How well do first-principles methods describe A15 Nb3Pt (Pm-3n)?

### Band gap
| source | value | notes |
|---|---|---|
| OFR2 | 0.00 eV | calculated |
| PBEsol+SOC | 0.00 eV | calculated |
| r2SCAN | 0.00 eV | calculated |
| PBE | 0.00 eV | calculated |
| r²SCAN-L | 0.00 eV | calculated |
| MS0 | 0.00 eV | calculated |
| HSE06 | 0.00 eV | calculated |
| PBEsol | 0.00 eV | calculated |
| TPSS | 0.00 eV | calculated |
| LAK | 0.00 eV | calculated |
| PBEsol+DMFT | 0.00 eV | calculated |
| vdW-DF3-opt1 | 0.00 eV | calculated |
| LDA | 0.00 eV | calculated |
| vdW-DF3-opt2 | 0.00 eV | calculated |
| measured | 0 eV | A15, a metal, no gap |

### Lattice constant a
| source | value | notes |
|---|---|---|
| PBEsol | 5.127 Å | calculated |
| PBE | 5.183 Å | calculated |
| r2SCAN | 5.169 Å | calculated |
| measured | 5.153 Å | - |

### Volume
| source | value | notes |
|---|---|---|
| LDA | 16.55 Å³/atom | calculated |
| r2SCAN | 17.28 Å³/atom | calculated |
| MS2 | 17.01 Å³/atom | calculated |
| SevenNet-0 (machine-learned potential) | 17.65 Å³/atom | calculated |
| HSE06 | 17.1 Å³/atom | calculated |
| OFR2 | 16.97 Å³/atom | calculated |
| HSE03 | 17.13 Å³/atom | calculated |
| PET-OMAD-S (machine-learned potential) | 16.9 Å³/atom | calculated |
| PBE | 17.41 Å³/atom | calculated |
| sX-LDA | 16.76 Å³/atom | calculated |
| WC | 16.99 Å³/atom | calculated |
| r²SCAN-L | 17.42 Å³/atom | calculated |
| LAK | 17.91 Å³/atom | calculated |
| PBEsol | 16.85 Å³/atom | calculated |
| measured | 16.96 Å³/atom | diffraction |

### Density
| source | value | notes |
|---|---|---|
| PBE | 11.26 g/cm³ | calculated |
| PBEsol | 11.68 g/cm³ | calculated |
| r2SCAN | 11.38 g/cm³ | calculated |
| measured | 11.5 g/cm³ | - |

### Superconducting temperature
| source | value | notes |
|---|---|---|
| r²SCAN, by McMillan's formula | 22 K | calculated |
| anisotropic Eliashberg theory in PBEsol | 18 K | calculated |
| isotropic Eliashberg theory in PBEsol | 17.4 K | calculated |
| PBEsol + spin-orbit coupling, by McMillan's formula | 15 K | calculated |
| r²SCAN, by Allen and Dynes formula | 27 K | calculated |
| PBEsol + spin-orbit coupling, by Allen and Dynes formula | 16 K | calculated |
| PBEsol + spin-orbit coupling | 15 K | calculated |
| r2SCAN | 27 K | calculated |
| measured | 11 K | A15 |
| measured | 10.9 K | A15 |